formula	space group	case	method	remark	result	experimental value
4H-carborundum	-	at 5 GPa	hybrid DFT (HSE06)	-	theoretical band gap E_g 3.20 eV	SiC (4H, P63mc) at ambient pressure: band gap 3.2 eV (300 K)
CrNb2O7	Cm	-	DFT (r2SCAN)	-	maximum site-projected spin moment 2.610 Bohr magnetons	-
As2CoSi2Zn	R3m	-	MACE-MPA-0 (machine-learned potential)	doubtful: it relaxed to a cell whose proportions differ from the given one's by over 8%	volume 16.6 Å3/atom	-
antifluorite dipotassium monoxide	-	-	DFT-PBE	-	volume 22.3 Å3/atom	volume 22.22 Å³/atom (diffraction)
Ba2O9SrTi3	Cmmm	-	DFT (r2SCAN)	-	maximum distance from Ti to its first-shell neighbors 2.006 Å	-
Ag2AuIrLu4	R-3m	-	DFT-PBEsol	-	formation enthalpy -0.68 eV per atom	-
CuH2KO2	C2	-	DFT-PBEsol	-	a 7.247 Å; c lattice constant 3.988 Å; crystallographic density D_x 2.711 g/cm3; mean NN distance 1.394 Å; conventional-cell β 107.8 deg	-
ordered Sn0.3Si0.7	I-4m2	-	PET-OMAD-S (machine-learned potential)	-	c44 32.68 GPa; Poisson's ratio (Voigt–Reuss–Hill average) 0.314; empirical Vickers hardness estimate 4.437 GPa; aggregate compressional wave velocity V_P 5.302 km/s; speed of sound (shear waves, polycrystal) 2.759 km/s; θ_D^el 319.7 K	-
ordered WSe1.25Te0.75	P3m1	-1.5% strain along [1-100], no Poisson relaxation	DFT (LDA)	doubtful	electron band mass 0.43 m_e	-
Hf2ZrMoN4	P4mm	-	DFT-PBEsol	-	density of states within about 0.2 eV of the Fermi energy 0.467 states/eV per atom	-
scandium orthoniobate	P21	-	MACE-MPA-0 (machine-learned potential)	-	G_H 79.08 GPa; Young's modulus E in the Hill approximation 208.5 GPa; Poisson's ratio (Voigt–Reuss–Hill average) 0.319; aggregate compressional wave velocity V_P 7.761 km/s; speed of sound (shear waves, polycrystal) 4.005 km/s; θ_D^el 594.4 K	-
ordered Si0.625Ge0.375	P-43m	at 1 GPa	PET-MAD-S 1.6 (machine-learned potential)	without LO-TO splitting	highest phonon wavenumber at q = 0 (without LO–TO splitting) 473 cm-1	-
cadmium dichloride	R-3m	uniaxial [1-100] strain of -0.75%	DFT (LDA)	-	lowest zone-center optical phonon frequency (negative if imaginary) 143.5 cm-1	-
Sn3S2Se4	C2/m	-	DFT (LDA)	-	theoretical lowest direct band-gap energy E_dir 0.546 eV	-
NbNiSi	F-43m	-	AM05	-	formation enthalpy -0.41 eV per atom	-
Cu2PdSc	P4/mmm	-	DFT (LDA)	doubtful: it includes the strain energy of another functional's geometry	formation enthalpy -0.32 eV per atom	-